First-principles data

Within WC, LaBiO₃ [C2/m, No. 12] is found to have an average volume per atom of 18 Å^3/atom.
Within HISS, LaCoGe [I4₁md, No. 109] (remark: doubtful: it relaxed to a cell whose proportions differ from the given one's by over 8%) is found to have an average volume per atom of 21 Å^3/atom. Experiment gives LaCoGe (P4/nmm) a volume of 20.60 Å³/atom (diffraction).
Al₈PAs₅Sb₂ [R3m, No. 160] (-1% (112̄0) biaxial strain) was studied in r²SCAN, where its average volume per atom equals 24 Å^3/atom.
Within HSE06, ZnIn2SnAs4 [I-42m] is found to have an average volume per atom of 27 Å^3/atom.
NbCr₃Al₂C₂ [P3m1, No. 156] was studied in HSE06, where its average volume per atom equals 12 Å^3/atom.
Within HSE06, silver tetracyanoborate [P4̄3m, No. 215] (+1.6% (001) biaxial strain) is found to have an average volume per atom of 19 Å^3/atom.
Within HISS, cubic Heusler Mn₃Ga (remark: doubtful) is found to have an average volume per atom of 16 Å^3/atom.
δ-tantalum nitride [Fm3̄m, No. 225] was studied in r²SCAN, where its average volume per atom equals 11 Å^3/atom. In experiments on TaN (P6/mmm), the volume is 11.28 Å³/atom (diffraction).
Within r2SCAN+D3(BJ), C₁₁H₁₅AuCl₂N₂O₂ [P1, No. 1] is found to have an average volume per atom of 10 Å^3/atom. In experiments on it, the volume is 10.55 Å³/atom (296 K, diffraction).
SnGe₅ [P2₁/m, No. 11] was studied in r²SCAN, where its average volume per atom equals 25 Å^3/atom.
Zr₆CuP₂ [P6̄2m, No. 189] was studied in HSE06, where its average volume per atom equals 19 Å^3/atom.
B2 MnPd [Pm-3m] (-1% biaxial strain in the (111) plane) was studied in MS1 (remark: not the ground state), where its average volume per atom equals 15 Å^3/atom. In the lab, unstrained MnPd (Pm-3m) shows a volume of 15.63 Å³/atom (diffraction).
Co₃NiGe₄ [C2/m, No. 12] was studied in HSE06, where its average volume per atom equals 13 Å^3/atom.
ordered TaGa₀.₇₅Al₀.₂₅ [Pmm2, No. 25] was studied in MACE-MPA-0 (machine-learned potential), where its average volume per atom equals 16 Å^3/atom.
Fe₁₂Mn₃Ni [Pm3̄m, No. 221] was studied in PET-OMat-S (machine-learned potential), where its average volume per atom equals 11 Å^3/atom.
Within r²SCAN, RbIBr [Cm, No. 8] is found to have an average volume per atom of 47 Å^3/atom.
Within rVV10, C₃H₈ClNO₄ [P2₁/c, No. 14] (under 3 GPa) is found to have an average volume per atom of 8 Å^3/atom. In experiments on C3H8ClNO4 (P21/c) at ambient pressure, the volume is 9.71 Å³/atom (293 K, diffraction).
Within rVV10, octachloronaphthalene [P2₁/c, No. 14] is found to have an average volume per atom of 18 Å^3/atom. When it is measured, the volume is 17.53 Å³/atom (100 K, diffraction).
Rb₂Ag₂HfSe₄ [C222, No. 21] was studied in TPSSh, where its average volume per atom equals 31 Å^3/atom.
V2MoGe6 [C222] was studied in PET-OMAD-S (machine-learned potential), where its average volume per atom equals 14 Å^3/atom.
Within PBEsol, Mg₂ScAg [I4/mmm, No. 139] is found to have an average volume per atom of 20 Å^3/atom.
Within r²SCAN, MgSc₃Cu₂ [P4/mmm, No. 123] is found to have an average volume per atom of 19 Å^3/atom.
Within HSE06+D3, Ga2TeS [R3m] (-2% uniaxial strain along [1-100]) is found to have an average volume per atom of 26 Å^3/atom.
Within GFN1-xTB (tight binding), Sn4CSi3 [Amm2] (-1% biaxial strain in the (001) plane) is found to have an average volume per atom of 23 Å^3/atom.
Within r²SCAN, Ga₂GeTe [Fdd2, No. 43] (ordered variant in I4̄2d) is found to have an average volume per atom of 27 Å^3/atom.
Cs₂Eu₂AsSb [P4mm, No. 99] was studied in PBEsol, where its average volume per atom equals 40 Å^3/atom.
LiNbCoAl [F4̄3m, No. 216] was studied in PET-OMat-S (machine-learned potential), where its average volume per atom equals 13 Å^3/atom.
Within PBE+U, RbCoF3 [P-3m1] is found to have an average volume per atom of 15 Å^3/atom.
CrMnIrNi [Pmmm, No. 47] was studied in PET-OMat-S (machine-learned potential) (remark: not the ground state), where its average volume per atom equals 12 Å^3/atom.
Hg₂TlAlCl₄ [Cm, No. 8] was studied in r²SCAN, where its average volume per atom equals 32 Å^3/atom.
Within HSE06, beryllium diphosphide [P2₁/c, No. 14] (+0.5% (010) biaxial strain) is found to have an average volume per atom of 16 Å^3/atom.
SiGe7 [P-4m2] (at 6 GPa) was studied in Tersoff (force field), where its average volume per atom equals 21 Å^3/atom.